With HSE03, we obtain for HfZrAg in P4/nmm, No. 129 a volume of 21.1 Å³/atom. Calculations on AgCu in Pmma, No. 51 with PET-OMAD-S (machine-learned potential) yield a volume of 14.0 Å³/atom. Calculations on Pb3Sn3Se2Te4 in C2/m, No. 12 (+3% biaxial strain parallel to (010)) with SevenNet-0 (machine-learned potential) yield a volume of 33.5 Å³/atom. With HSE06+D3(BJ), we obtain for NbMoSe3Te in P3m1 (-1% biaxial strain in the (0001) plane) a volume of 20.1 Å³/atom. Calculations on Li2SrPbP2 in P-3m1, No. 164 with r2SCAN yield a volume of 21.4 Å³/atom. Calculations on Sc3Tl2InS6 in C2/m, No. 12 with PBEsol yield a volume of 22.0 Å³/atom. With PBEsol, we obtain for In2GaAlP4 in P-4m2 a volume of 22.7 Å³/atom. Calculations on HfTi2InB in P4/mmm, No. 123 with AM05 yield a volume of 16.8 Å³/atom. Calculations on BaCaAg2As2 in P-3m1 (-2% biaxial strain in the (11-20) plane) with BEEF-vdW yield a volume of 25.3 Å³/atom. Calculations on InGa3P3As in R3m with HSE06 yield a volume of 22.3 Å³/atom. With r2SCAN+SOC, we obtain for Pt5GaP in P4/mmm, No. 123 ([110] axis strained uniaxially by -3%) a volume of 14.9 Å³/atom. As measured, BeO (P63mc) has a volume of 6.90 Å³/atom (diffraction). Calculations on wurtzite BeO with PET-OMAD-S+D3(BJ) (machine-learned potential) yield a volume of 6.8 Å³/atom. Calculations on AlGaV2O8 in Cm with HSE06 yield a volume of 11.0 Å³/atom. Experiment gives Cu2CdSnSe4 (I-42m) a volume of 24.26 Å³/atom (diffraction). Calculations on stannite-type Cu2CdSnSe4 with BLYP yield a volume of 27.6 Å³/atom. With PBEsol, we obtain for ZnNi2Ga in P4/mmm, No. 123 a volume of 11.7 Å³/atom. Calculations on KLiO in P4/nmm, No. 129 with LDA yield a volume of 12.1 Å³/atom. In the lab, CS14 (R-3m) at ambient pressure shows a volume of 25.30 Å³/atom (diffraction). With BEEF-vdW, we obtain for CS14 in R-3m, No. 166 (pressurized to 3 GPa) a volume of 23.6 Å³/atom. Calculations on In3Al2AsSb4 in R3m, No. 160 with optB88-vdW yield a volume of 32.3 Å³/atom. Calculations on HgZn3Te4 in P-43m with Stillinger-Weber (force field) yield a volume of 29.6 Å³/atom. Calculations on CdGa2O4 spinel with LDA yield a volume of 11.2 Å³/atom. Calculations on SnCd3SSe3 in R3m, No. 160 with r2SCAN yield a volume of 23.3 Å³/atom. With HSE06+D3(BJ), we obtain for PtSnS2Te2 in P3m1, No. 156 a volume of 23.4 Å³/atom. Calculations on BiGaO3 in Cm, No. 8 with PBEsol yield a volume of 12.9 Å³/atom. Calculations on RbBrF2 in P6_3/mmc, No. 194 (-1% biaxial strain parallel to (0001)) with r2SCAN yield a volume of 26.8 Å³/atom. Calculations on ordered GaAs0.75P0.25 in Cm, No. 8 with PBEsol yield a volume of 22.0 Å³/atom. Calculations on MgPb4S5 in R-3m, No. 166 with HSE06 yield a volume of 24.7 Å³/atom. Calculations on Ta4Co3 in P6/mmm, No. 191 with vdW-DF-C09 yield a volume of 14.2 Å³/atom. With HSE06, we obtain for Au2SiSb in R3m, No. 160 a volume of 20.8 Å³/atom. With PBEsol, we obtain for Ag2CdGeS4 in I-4, No. 82 a volume of 22.3 Å³/atom. With PBEsol, we obtain for RbHS in Cmcm, No. 63 a volume of 24.8 Å³/atom. With r2SCAN, we obtain for MgScCuZn in F-43m, No. 216 a volume of 16.7 Å³/atom. Calculations on V3Fe in Pm-3n, No. 223 with TM yield a volume of 12.4 Å³/atom.